First-principles data

At the mBJ level, Ga2Al3N5 (#44) (+6.75% [001]/[100] shear strain) shows a reciprocal of the direction-averaged inverse hole effective mass of 0.713 m₀.
At the r²SCAN level, Cu2HgSc2S5 (#8) shows a cell volume per atom of 22 A^3/atom.
At the PBEsol level, Sc2Co3Fe (#194) shows a bulk modulus B0 of 145 GPa.
According to r²SCAN, AlGa3N4 (Amm2) has a cell volume per atom of 12 A^3/atom.
At the PET-MAD-S 1.6 (machine-learned potential) level, CaAgSb (#187) (remark: without LO-TO splitting) shows a highest Γ-point phonon frequency of 184 cm^-1.
At the rMGGAC level, FeSb2O6 (#163) shows an electronic DOS in a window of about ±0.4 eV centered on the Fermi energy of 0.279 states/eV per atom, a spin polarization near the Fermi level of -82.85 % and a maximum local spin moment of 3.942 μB.
At the CHGNet 0.3.0 (machine-learned potential) level, Mg2CdZnS4 (#8) (P = 1.5 GPa) shows a cell volume per atom of 22 A^3/atom.
According to PBEsol+SOC, Y2CoCrO6 (#148) has a magnetic moment per atom of 0.3 μ_B/atom.
According to PBEsol, AgCu4PdSn2 (#25) has a cell volume per atom of 15 A^3/atom.
At the PBEsol level, HfMnRhCo (#216) shows a c12 of 163.4 GPa, a c44 of 90.88 GPa, a maximum local spin moment of 3.517 μB, a polycrystalline Poisson's ratio ν (Hill average) of 0.353, a polycrystalline P-wave velocity of 4.798 km/s and a polycrystalline transverse sound velocity of 2.285 km/s.
According to BLYP, MgTe (#216) (+0.5% (110) biaxial strain) has a cell volume per atom of 36 A^3/atom. When unstrained MgTe (P63mc) is measured, the volume is 33.00 Å³/atom (diffraction).
According to BEEF-vdW, IrCo2AgAl4 (#12) (C2/m site ordering) (remark: doubtful: it includes the strain energy of another functional's geometry) has a ΔE relative to the R-3m configuration of -4.788 meV/atom.
At the SCAN0 level, ReSTe (#216) (ε_[110] = -1.5%, uniaxial) shows a theoretical Eg^dir of 1.703 eV.
At the SevenNet-0 (machine-learned potential) level, Nb6WPd (I4/mmm) shows an E_form of -0.1 eV/atom.
At the BLYP level, Mg2Fe3Al (#166) (remark: doubtful: it includes the strain energy of another functional's geometry) shows an E_form of -0.1 eV/atom.
According to LDA, Sc4MgZnGa2 (#123) has an electronic DOS in a window of about ±0.2 eV centered on the Fermi energy of 0.741 states/eV per atom.
According to r²SCAN, CdMnOS (#129) (remark: not the ground state) has a cell volume per atom of 17 A^3/atom.
According to PBEsol, LiAgB2S4 (#82) has a reciprocal of the direction-averaged inverse hole effective mass of 0.975 m₀.
At the HSE06 level, W2Pt4Ni3 (#12) (remark: doubtful: it includes the strain energy of another functional's geometry) shows an E_form of -0.3 eV/atom.
At the optB86b-vdW level, Ti5Mo4Al (#123) shows an electronic DOS in a window of about ±0.2 eV centered on the Fermi energy of 1.373 states/eV per atom.
According to r²SCAN, Sr4Al2C (#141) (lattice parameters set to Sr4In2C values) has a mean nearest-neighbour (NN) spacing of 2.803 Å and an average distance from the Al site to its 12 nearest neighbors of 3.728 Å.
At the PET-MAD-S 1.6+D3(BJ) (machine-learned potential) level, C3H12TlN (#160) (P = 3 GPa) shows a cell volume per atom of 9 A^3/atom.
At the HLE16 level, stannite-type Cu2CdSiTe4 (-3% (100) biaxial strain) shows a theoretical Eg^dir of 0.990 eV.
According to PBEsol+U, LiAlS2 (#166) (remark: without LO-TO splitting) has a highest Γ-point phonon frequency of 600 cm^-1.